First-principles data

In experiments on Sb2Se3 (Pnma), a = 11.781, b = 3.977, c = 11.631 Å (powder X-ray diffraction, on the paper's own axes). In experiments on unstrained Sb2Se3 (orthorhombic, Pnma), the density is 5.81 g/cm³. orthorhombic Sb2Se3 (Pnma) (+2% uniaxial strain along [001]) was studied in HSE06+D3, where its lattice constant a equals 11.95 Å, its lattice constant b equals 3.949 Å, its lattice constant c equals 11.78 Å, its density equals 5.737 g/cm³, its mean distance to the nearest neighbour equals 2.617 Å and its shortest distance from Sb to its first shell of neighbours equals 2.579 Å. Ba2YO3F (P4/nmm) was studied in r2SCAN meta-GGA, where its lattice constant a equals 4.367 Å, its lattice constant c equals 13.66 Å, its density equals 5.489 g/cm³ and its mean distance to the nearest neighbour equals 2.350 Å. Measurements on unstrained ZnTe (hexagonal high-temperature form, P63mc) find a = 4.31, c = 7.09 Å (high-temperature form, above 430 C). Measurements on unstrained ZnTe (zincblende, F-43m) find a density of 5.64 g/cm³. Within r2SCAN meta-GGA, hexagonal ZnTe (P6$_3$mc) (-0.75% uniaxial strain parallel to [11-20]) is found to have a lattice constant a of 4.314 Å, a lattice constant c of 7.106 Å, a density of 5.626 g/cm³, a mean distance to the nearest neighbour of 2.641 Å, a shortest distance from Zn to its first shell of neighbours of 2.641 Å and a longest distance from Zn to its first shell of neighbours of 2.650 Å. Experimentally, In2Ge2O7 (C2/m) has a = 6.647, b = 8.773, c = 4.918 Å (300 K, X-ray diffraction, on the paper's own axes). thortveitite-type In$_2$Ge$_2$O$_7$ (C2/m) (biaxially strained by +0.5% in the (001) plane) was studied in r2SCAN meta-GGA, where its lattice constant a equals 6.735 Å, its lattice constant b equals 8.868 Å, its lattice constant c equals 4.923 Å, its density equals 5.638 g/cm³, its mean distance to the nearest neighbour equals 1.816 Å and its shortest distance from In to its first shell of neighbours equals 2.130 Å. Cd$_5$Mg$_2$STe$_6$ (R3m) (biaxially strained by +1.2% in the (0001) plane) was studied in HSE06 hybrid DFT, where its lattice constant a equals 4.610 Å, its lattice constant c equals 77.14 Å, its density equals 4.943 g/cm³, its mean distance to the nearest neighbour equals 2.760 Å, its shortest distance from S to its first shell of neighbours equals 2.435 Å and its longest distance from S to its first shell of neighbours equals 2.729 Å. Ga$_4$PAsSb$_2$ (R3m) was studied in r2SCAN meta-GGA, where its lattice constant a equals 4.138 Å, its lattice constant c equals 40.63 Å, its density equals 5.194 g/cm³, its mean distance to the nearest neighbour equals 2.473 Å, its shortest distance from Sb to its first shell of neighbours equals 2.581 Å and its longest distance from Sb to its first shell of neighbours equals 2.653 Å. HfTe2 (P63mc) (+1% biaxial strain in the (0001) plane) was studied in r2SCAN+rVV10, where its lattice constant a equals 4.011 Å, its lattice constant c equals 13.68 Å, its density equals 7.556 g/cm³, its mean distance to the nearest neighbour equals 2.890 Å, its shortest distance from Hf to its first shell of neighbours equals 2.888 Å and its longest distance from Hf to its first shell of neighbours equals 2.893 Å. GeSi$_5$C$_5$Sn (P3m1) (pressure: 5 GPa) was studied in r2SCAN meta-GGA, where its lattice constant a equals 3.211 Å, its lattice constant c equals 16.47 Å, its density equals 4.423 g/cm³, its mean distance to the nearest neighbour equals 1.926 Å, its shortest distance from C to its first shell of neighbours equals 1.820 Å and its longest distance from C to its first shell of neighbours equals 2.177 Å. Within r2SCAN+D3(BJ), LuSbI$_6$ (C2) (biaxially strained by +1% in the (001) plane) is found to have a lattice constant a of 7.528 Å, a lattice constant b of 13.03 Å, a lattice constant c of 7.371 Å, a density of 5.161 g/cm³, a mean distance to the nearest neighbour of 2.984 Å and a shortest distance from Lu to its first shell of neighbours of 2.976 Å. ordered Ta$_{0.5}$Nb$_{0.5}$W$_3$ (Cmmm) was studied in r2SCAN meta-GGA, where its lattice constant a equals 6.390 Å, its lattice constant b equals 9.046 Å, its lattice constant c equals 4.518 Å, its density equals 17.51 g/cm³ and its mean distance to the nearest neighbour equals 2.765 Å. Within r2SCAN meta-GGA, MgHg3S2Te2 (R3m) (+2% biaxial strain in the (0001) plane) is found to have a lattice constant a of 4.490 Å, a lattice constant c of 42.43 Å, a density of 6.359 g/cm³, a mean distance to the nearest neighbour of 2.658 Å, a shortest distance from S to its first shell of neighbours of 2.553 Å and a longest distance from S to its first shell of neighbours of 2.679 Å. Within r2SCAN meta-GGA, Ba2Zn4AlGaSn2 (Amm2) (remark: doubtful: the k-mesh, or the interpolation on it, may be too coarse) is found to have a lattice constant a of 6.529 Å and a lattice constant b of 6.565 Å. In the lab, HgF (I4/mmm) shows a = 3.673, c = 10.884 Å and a density of 8.73 g/cm³ (288 K). HgF (I4/mmm) was studied in HSE06+D3, where its lattice constant a equals 3.743 Å, its lattice constant c equals 10.95 Å and its density equals 9.503 g/cm³. In experiments on unstrained ZnS (16-layer polytype, P63mc), a = 3.82, c = 50.08 Å (diffraction). In experiments on unstrained ZnS (phase not stated), the density is 4 g/cm³. Within r2SCAN meta-GGA, ZnS (P6$_3$mc) (biaxially strained by +2% in the (0001) plane) is found to have a lattice constant a of 3.886 Å, a lattice constant c of 49.21 Å, a density of 4.022 g/cm³, a mean distance to the nearest neighbour of 2.339 Å, a shortest distance from Zn to its first shell of neighbours of 2.339 Å and a longest distance from Zn to its first shell of neighbours of 2.363 Å. ordered Cd$_{0.4}$Zn$_{0.6}$O (Cm) was studied in HSE06 hybrid DFT, where its lattice constant a equals 11.24 Å, its lattice constant b equals 3.348 Å, its lattice constant c equals 8.262 Å, its density equals 6.172 g/cm³, its mean distance to the nearest neighbour equals 2.016 Å and its β of the conventional cell equals 119.9 °. Measurements on AlPO4 (berlinite, P3121) find a density of 2.64 g/cm³. cristobalite-type AlPO4 (I-4) was studied in HSE06 hybrid DFT, where its lattice constant a equals 5.088 Å, its lattice constant c equals 7.406 Å, its density equals 2.112 g/cm³, its shortest distance from P to its first shell of neighbours equals 1.519 Å and its longest distance from P to its first shell of neighbours equals 1.519 Å. Al$_2$In$_3$As$_3$Sb$_2$ (R3m) was studied in r2SCAN meta-GGA, where its lattice constant a equals 4.330 Å, its lattice constant c equals 53.20 Å, its density equals 4.997 g/cm³ and its mean distance to the nearest neighbour equals 2.606 Å. Within r2SCAN meta-GGA, AlB$_4$N$_5$ (R3m) (biaxially strained by +1% in the (0001) plane) is found to have a lattice constant a of 2.699 Å, a lattice constant c of 32.79 Å, a density of 3.379 g/cm³, a mean distance to the nearest neighbour of 1.570 Å, a shortest distance from Al to its first shell of neighbours of 1.747 Å and a longest distance from Al to its first shell of neighbours of 1.881 Å. PbSnCd$_2$Ge$_2$P$_2$As$_2$ (P1) (biaxially strained by -1.6% in the (100) plane) was studied in r2SCAN meta-GGA, where its lattice constant a equals 6.416 Å, its lattice constant b equals 6.445 Å, its lattice constant c equals 6.544 Å, its density equals 6.272 g/cm³, its mean distance to the nearest neighbour equals 2.512 Å and its shortest distance from P to its first shell of neighbours equals 2.419 Å. ordered Sn$_{0.4}$Ge$_{0.3}$Si$_{0.3}$ (Imm2) was studied in r2SCAN meta-GGA, where its lattice constant a equals 4.198 Å, its lattice constant b equals 4.218 Å, its lattice constant c equals 29.94 Å, its density equals 4.867 g/cm³ and its mean distance to the nearest neighbour equals 2.548 Å. Al$_4$Ni$_2$TaTi (Pmm2) was studied in r2SCAN meta-GGA, where its lattice constant a equals 2.890 Å, its lattice constant b equals 4.366 Å, its lattice constant c equals 9.073 Å, its density equals 6.588 g/cm³, its mean distance to the nearest neighbour equals 2.547 Å and its shortest distance from Ni to its first shell of neighbours equals 2.431 Å. Al$_2$InN$_3$ (I-4m2) was studied in r2SCAN meta-GGA, where its lattice constant a equals 3.227 Å, its lattice constant c equals 13.78 Å, its density equals 4.878 g/cm³, its mean distance to the nearest neighbour equals 1.945 Å, its shortest distance from In to its first shell of neighbours equals 2.135 Å and its longest distance from In to its first shell of neighbours equals 2.135 Å. Within DFT (PBEsol), Ba2Ni2In (R-3m) (at 1 GPa) is found to have a lattice constant a of 4.391 Å, a lattice constant c of 27.43 Å, a density of 5.511 g/cm³, a mean distance to the nearest neighbour of 2.694 Å, a shortest distance from Ni to its first shell of neighbours of 2.567 Å and a longest distance from Ni to its first shell of neighbours of 2.885 Å. Within HSE06+D3, VF$_5$ (P4/n) (pressure: 1.5 GPa) is found to have a lattice constant a of 5.954 Å, a lattice constant c of 4.439 Å, a density of 3.080 g/cm³, a mean distance to the nearest neighbour of 1.714 Å, a shortest distance from F to its first shell of neighbours of 1.689 Å and a longest distance from F to its first shell of neighbours of 1.727 Å. Al$_3$TaTi$_2$ (Pmmm) was studied in DFT (PBEsol), where its lattice constant a equals 2.811 Å, its lattice constant b equals 4.055 Å, its lattice constant c equals 8.399 Å, its density equals 6.204 g/cm³ and its mean distance to the nearest neighbour equals 2.791 Å. Hf4RhZn (P4/mmm) was studied in r2SCAN meta-GGA, where its lattice constant a equals 3.251 Å, its lattice constant c equals 10.82 Å, its density equals 12.81 g/cm³, its mean distance to the nearest neighbour equals 2.857 Å and its mean distance from Rh to its 8 nearest neighbours equals 2.823 Å. Experiment gives H3BOF4 (P-1) a = 4.758, b = 6.047, c = 6.352 Å (on the paper's own axes). Within r2SCAN+D3(BJ), H$_3$BOF$_4$ (P-1) (pressure: 6 GPa) is found to have a lattice constant a of 4.039 Å, a lattice constant b of 5.766 Å, a lattice constant c of 5.928 Å, a density of 2.631 g/cm³, a mean distance to the nearest neighbour of 1.213 Å and a shortest distance from F to its first shell of neighbours of 1.365 Å. SnSi$_6$C (Pm) (biaxially strained by -1.5% in the (100) plane) was studied in r2SCAN meta-GGA, where its lattice constant a equals 6.155 Å, its lattice constant b equals 3.621 Å, its lattice constant c equals 6.502 Å, its density equals 3.429 g/cm³, its mean distance to the nearest neighbour equals 2.149 Å and its shortest distance from Sn to its first shell of neighbours equals 2.536 Å. Ti$_3$ZrHf$_2$N$_6$ (C2/m) (pressure: 3 GPa) was studied in r2SCAN meta-GGA, where its lattice constant a equals 5.391 Å, its lattice constant b equals 9.339 Å, its lattice constant c equals 5.342 Å, its density equals 8.862 g/cm³, its mean distance to the nearest neighbour equals 2.163 Å and its shortest distance from N to its first shell of neighbours equals 2.139 Å. Within r2SCAN meta-GGA, MgZrAg (P4/nmm) is found to have a lattice constant a of 3.327 Å, a lattice constant c of 11.05 Å, a density of 6.064 g/cm³ and a mean distance to the nearest neighbour of 2.891 Å. Ga$_6$N$_2$PAs$_3$ (P3m1) was studied in r2SCAN meta-GGA, where its lattice constant a equals 3.729 Å, its lattice constant c equals 18.28 Å, its density equals 5.295 g/cm³ and its mean distance to the nearest neighbour equals 2.196 Å. AlGa$_4$P$_4$Sb (Imm2) (biaxially strained by -1% in the (001) plane) was studied in HSE06 hybrid DFT, where its lattice constant a equals 3.916 Å, its lattice constant b equals 19.63 Å, its lattice constant c equals 5.642 Å, its density equals 4.223 g/cm³, its mean distance to the nearest neighbour equals 2.384 Å and its shortest distance from P to its first shell of neighbours equals 2.355 Å.